DFT results

rhombohedral In2NSb [R3m, No. 160] by PBEsol => length of lattice vector a 3.873 Å, c-axis lattice parameter 21.60 Å, density 6.486 g/cm3, average nearest-neighbor distance 2.338 Å, min. internuclear distance 2.145 Å
tetragonal iron hemiboride [I4/mcm, No. 140] by r2SCAN => average DOS within approximately ±0.4 eV of the Fermi level 0.467 states/eV per atom, spin polarization around the Fermi energy -45.76 %, maximum spin magnetic moment on a single atom 2.440 μB [observed: ordered moment 1.9 μB (tetragonal CuAl2-type, for Fe)]
chalcopyrite magnesium silicon arsenide, neutral H interstitial defect, 32 atoms per supercell, pure elements as reference by PET-MAD-S 1.6 (machine-learned potential) => ΔE_f 1.06 eV
trigonal AlBCO [P3m1, No. 156], atomically thin sheet, 1L by LDA (remark: doubtful) => ionization potential (IP) 4.67 eV
ZnI2 [P42/nmc], sheet, 2 layers by HSE06@PBE => theoretical lowest direct bandgap 3.585 eV [observed: bulk ZnI2 (I41/acd): band gap 4.75 eV]
monoclinic ordered NiGe0.5Si0.5 [P2_1/m, No. 11] by PET-OMat-S (machine-learned potential) => bulk modulus B 146 GPa
tetragonal yttrium tetraboride (100) surface [P4/mbm, No. 127], 3.5 Å thick layer by PET-MAD-S 1.6 (machine-learned potential) => surface formation energy 2.18 J/m2
rhombohedral ordered Sn0.5Ge0.25Si0.25 (11-20) surface [R3m, No. 160], H-passivated thin film, t = 8.6 Å by PBEsol => electron affinity 3.61 eV
trigonal AsGaPTl (11-20) surface [P3m1, No. 156], 6.1 Å thick layer by PBE => electron affinity 4.65 eV
tetragonal ordered HgTe0.5S0.5 [P-4m2, No. 115] by HSE06 (remark: doubtful: it includes the strain energy of another functional's geometry) => mixing energy relative to HgTe and HgS in the F-43m structure 33.87 meV per atom
TaNbN2 [P-6m2], neutral N vacancy, 48-atom cell, from the pure elements by r2SCAN => ΔE_f 3.11 eV
TiO2, (110) film, about 12 Å thick by PBEsol => ionization potential (IP) 6.80 eV